Relaxed structures from a DFT study of Ru on Cd's site in CdTe (F-43m)

They can include metastable forms and reference structures, such as a clean host or a free molecule. Learned potentials proposed many of the starting structures, and made any amorphous part.

A periodic cell (Cd26RuTe27, net moment 4 μB), relaxed in DD-RSH-CAM:
54
Lattice="9.7754 0 -9.7754 0 9.7754 -9.7754 9.7754 9.7754 0" pbc="T T T"
Te 11.337 11.374 -17.987
Te 17.972 17.916 -17.971
Te 14.659 14.673 -17.924
Cd 6.559 9.777 -16.325
Cd 13.012 9.818 -16.308
Cd 16.291 13.056 -16.292
Te 11.419 8.144 -14.674
Te 8.165 11.394 -14.673
Te 14.661 11.413 -14.664
Te 11.405 14.673 -14.665
Te 17.92 14.675 -14.661
Te 14.663 17.963 -14.662
Cd 9.765 3.276 -13.026
Cd 6.507 6.549 -13.039
Cd 9.788 9.773 -13.034
Cd 16.312 9.817 -13.018
Cd 6.507 12.999 -13.039
Cd 13.036 13.056 -13.03
Te 11.411 4.894 -11.41
Te 8.148 8.149 -11.4
Te 14.682 8.144 -11.417
Te 4.872 11.393 -11.386
Te 11.414 11.399 -11.41
Te 8.14 14.63 -11.411
Te 14.664 14.675 -11.401
Te 11.354 17.917 -11.354
Te 17.982 11.382 -11.346
Cd 6.53 3.273 -9.788
Cd 13.02 3.27 -9.757
Cd 3.246 6.52 -9.756
Cd 9.776 6.521 -9.774
Cd 6.512 9.773 -9.762
Cd 13.041 9.77 -9.785
Cd 9.777 13.025 -9.773
Ru 9.768 19.526 -9.78
Te 14.68 11.39 -8.164
Te 8.14 4.893 -8.14
Te 4.87 8.146 -8.132
Te 11.402 8.148 -8.149
Te 8.137 11.4 -8.138
Te 11.412 14.629 -8.138
Cd 9.791 3.272 -6.525
Cd 0.022 6.517 -6.523
Cd 6.506 6.524 -6.507
Cd 13.046 6.549 -6.506
Cd 9.765 9.772 -6.513
Cd 13.048 12.996 -6.508
Te 4.888 4.862 -4.888
Te 8.133 8.144 -4.875
Te 11.386 11.393 -4.876
Cd 3.273 6.524 -3.264
Cd 3.22 0.004 -3.22
Cd 9.759 6.517 -3.248
Cd 6.531 6.517 -0.013

A periodic cell (Cd26RuTe27, net moment 2 μB), relaxed in r2SCAN+rVV10:
54
Lattice="9.7754 0 -9.7754 0 9.7754 -9.7754 9.7754 9.7754 0" pbc="T T T"
Cd 13.008 13.025 -19.503
Te 18.084 18.019 -18.114
Te 11.29 11.299 -18.016
Te 14.691 14.676 -17.93
Cd 13.008 9.828 -16.321
Cd 9.804 13.035 -16.314
Cd 16.309 13.059 -16.284
Cd 13.069 16.312 -16.287
Te 11.408 8.153 -14.675
Te 8.153 11.406 -14.673
Te 14.677 11.406 -14.674
Te 11.423 14.667 -14.673
Te 17.958 14.684 -14.682
Te 14.688 17.971 -14.677
Cd 6.537 6.541 -13.061
Cd 13.002 6.517 -13.033
Cd 9.777 9.788 -13.038
Cd 16.305 9.812 -12.992
Cd 13.048 13.038 -13.041
Cd 19.509 13.02 -12.983
Cd 9.772 16.289 -13.027
Cd 12.98 19.521 -12.961
Te 11.4 4.867 -11.388
Te 8.155 8.144 -11.404
Te 14.646 8.14 -11.414
Te 4.862 11.385 -11.382
Te 11.409 11.404 -11.411
Te 8.129 14.628 -11.422
Te 14.68 14.672 -11.421
Te 17.995 11.306 -11.29
Te 11.271 17.924 -11.256
Cd 6.526 3.258 -9.778
Cd 3.273 6.511 -9.753
Cd 9.774 6.522 -9.764
Cd 6.521 9.782 -9.77
Cd 13.022 9.776 -9.774
Cd 9.77 13.038 -9.779
Ru 9.809 19.533 -9.819
Te 8.14 4.883 -8.134
Te 4.889 8.148 -8.133
Te 11.409 8.133 -8.133
Te 8.151 11.396 -8.142
Te 14.649 11.399 -8.149
Te 11.409 14.63 -8.137
Cd 6.587 0.026 -6.595
Cd 0.007 6.576 -6.574
Cd 6.513 6.528 -6.495
Cd 9.768 9.772 -6.507
Cd 13.005 13.018 -6.475
Te 4.869 4.875 -4.881
Te 8.139 8.145 -4.862
Te 11.38 11.37 -4.841
Cd 6.483 3.246 -3.262
Cd 6.545 6.554 -0.028

A periodic cell (Cd26RuTe27, charge +1, net moment 1 μB), relaxed in r2SCAN+rVV10 with forces of up to 0.10 eV/Å left:
54
Lattice="9.7754 0 -9.7754 0 9.7754 -9.7754 9.7754 9.7754 0" pbc="T T T"
Te 18.059 18.101 -18.077
Te 11.326 11.204 -17.993
Te 14.663 14.649 -17.933
Cd 9.765 6.576 -16.3
Cd 9.762 12.995 -16.31
Te 14.657 11.407 -14.661
Te 17.93 14.648 -14.667
Te 11.385 14.65 -14.66
Te 14.656 17.901 -14.667
Te 11.385 8.148 -14.64
Te 8.131 11.401 -14.649
Cd 6.523 6.501 -13.023
Cd 13.013 6.512 -13.023
Cd 9.761 9.794 -13.009
Cd 13.024 13.033 -13.032
Te 11.383 4.848 -11.39
Te 8.139 8.127 -11.41
Te 14.624 8.145 -11.396
Te 4.9 11.404 -11.415
Te 11.386 11.414 -11.397
Te 14.655 14.649 -11.391
Te 8.149 14.702 -11.398
Te 17.996 11.187 -11.331
Te 11.246 18.1 -11.268
Ru 9.769 0.041 -9.78
Cd 9.772 6.526 -9.777
Cd 3.246 6.58 -9.781
Cd 16.289 6.571 -9.772
Cd 6.543 9.796 -9.789
Cd 13 9.793 -9.769
Cd 3.238 12.993 -9.782
Cd 16.309 12.988 -9.766
Cd 9.771 13.065 -9.778
Te 8.157 4.849 -8.169
Te 4.909 8.152 -8.166
Te 8.151 11.415 -8.16
Te 11.387 14.706 -8.162
Te 11.401 8.127 -8.147
Te 14.634 11.403 -8.143
Cd 6.504 0.045 -6.513
Cd 3.248 3.329 -6.531
Cd 6.527 6.516 -6.537
Cd 13.016 6.499 -6.528
Cd 3.283 9.737 -6.49
Cd 9.783 9.795 -6.548
Cd 6.516 13.028 -6.518
Te 4.883 4.909 -4.893
Te 8.151 8.148 -4.926
Te 11.41 11.406 -4.916
Cd 3.263 0.049 -3.27
Cd 6.522 3.322 -3.254
Cd 9.771 6.573 -3.259
Cd 6.484 9.731 -3.289
Cd 9.785 12.99 -3.242
